Experimentally, As2Te3 (C2/m) has a volume of 28.35 Å³/atom (300 K, diffraction).
Q: What does r2SCAN+D4 give for beta-As2Te3?
A: The atomic volume is 28.5 Å3/atom.

Q: What does DFT (r2SCAN) give for V4Al in I4/m?
A: The atomic volume is 14.1 Å3/atom.